Task: estimate the r²SCAN result for Li2ReAl (P4/nmm).
Answer: mean atomic volume 16 Å3/atom

Task: estimate the r²SCAN result for barium tungsten oxide (Cmcm).
Answer: mean atomic volume 19 Å3/atom

Q: What does r²SCAN give for LiTbS$_2$ (R$\bar{3}$m)?
A: The mean atomic volume is 21 Å3/atom.

Task: estimate the r2SCAN+D4 result for BiBrCl$_2$ (Pnma).
Answer: mean atomic volume 29 Å3/atom

Q: What does r2SCAN+rVV10 give for PtGeSe (Pca21)?
A: The mean atomic volume is 18 Å3/atom.
Experimentally, it has a volume of 18.24 Å³/atom (diffraction).

Task: estimate the HSE06 result for lithium zinc orthogermanate (I$\bar{4}$2m).
Answer: mean atomic volume 11 Å3/atom

Q: What does PBE give for CsCl-type LaZn (Pm-3m)?
A: The mean atomic volume is 27 Å3/atom.
As measured, it has a volume of 26.37 Å³/atom (diffraction).

Q: What does r²SCAN give for Na$_2$TmScO$_4$ (R$\bar{3}$m)?
A: The mean atomic volume is 12 Å3/atom.

Task: estimate the r²SCAN result for NaBaCrH$_6$ (F$\bar{4}$3m).
Answer: mean atomic volume 13 Å3/atom

Task: estimate the PBE result for caesium tetrachlorocadmate (Fd$\bar{3}$m).
Answer: mean atomic volume 41 Å3/atom
Experimentally, Cs2CdCl4 (I4/mmm) has a volume of 33.36 Å³/atom (diffraction).

Q: What does r²SCAN give for TlCr$_3$Se$_5$ (C2/m)?
A: The mean atomic volume is 22 Å3/atom.

Q: What does r2SCAN+U give for K$_2$Ni$_2$TeO$_6$ (Cmcm)?
A: The mean atomic volume is 14 Å3/atom.

Task: estimate the PBE result for zircon-type terbium chromate(V).
Answer: mean atomic volume 14 Å3/atom
As measured, TbCrO4 (I41/amd) has a volume of 13.48 Å³/atom (diffraction).

Task: estimate the r²SCAN result for LiCaPaF8 (I-4).
Answer: mean atomic volume 14 Å3/atom

Q: What does r2SCAN+rVV10 give for Mn3Se2Br2 (Imma)?
A: The mean atomic volume is 24 Å3/atom.

Task: estimate the r²SCAN result for Ni$_8$Zn$_3$Ga$_3$Sn$_2$ (Pm$\bar{3}$m) (without spin polarization).
Answer: mean atomic volume 13 Å3/atom

Task: estimate the r²SCAN result for K$_5$Au$_4$O$_8$F (P4/m).
Answer: mean atomic volume 16 Å3/atom

Task: estimate the r²SCAN result for Rb$_2$O$_9$ (C2).
Answer: mean atomic volume 18 Å3/atom

Task: estimate the r²SCAN result for K$_2$CrMnP$_2$ (Pccm).
Answer: mean atomic volume 23 Å3/atom

Q: What does r2SCAN+rVV10 give for KNb$_3$O$_6$ (P6$_3$22)?
A: The mean atomic volume is 15 Å3/atom.

Task: estimate the r2SCAN+rVV10 result for ZrCuSiAs-type LaZnAsO.
Answer: mean atomic volume 19 Å3/atom

Q: What does r²SCAN give for Li$_2$Mn$_5$Ga$_3$Al$_2$ (P4/mmm)?
A: The mean atomic volume is 14 Å3/atom.

Q: What does r2SCAN+U give for vanadium(II) oxide (R$\bar{3}$m)?
A: The mean atomic volume is 10 Å3/atom.
In experiments on VO (Fm-3m), the volume is 8.57 Å³/atom (diffraction).

Task: estimate the r²SCAN result for Sr$_2$CaMgSi$_2$ (Pccm).
Answer: mean atomic volume 29 Å3/atom

Q: What does r²SCAN give for RbMn$_2$P$_2$H (I4mm)?
A: The mean atomic volume is 19 Å3/atom.

Task: estimate the r2SCAN+U+rVV10 result for ZnFeInO$_4$ (P2/m).
Answer: mean atomic volume 12 Å3/atom

Task: estimate the r²SCAN result for MoAl$_5$BC$_3$ (P3m1).
Answer: mean atomic volume 12 Å3/atom

Task: estimate the r2SCAN+rVV10 result for TlInP$_2$S$_6$ (P$\bar{3}$1c).
Answer: mean atomic volume 24 Å3/atom

Q: What does r²SCAN give for Co2As (P-62m)?
A: The mean atomic volume is 12 Å3/atom.

Task: estimate the r²SCAN result for Nb$_2$Rh$_6$B (P$\bar{3}$m1).
Answer: mean atomic volume 14 Å3/atom

Task: estimate the r²SCAN result for full-Heusler Co$_2$HfGa.
Answer: mean atomic volume 14 Å3/atom

Task: estimate the r2SCAN+U result for AgFeOF$_2$ (Ima2).
Answer: mean atomic volume 12 Å3/atom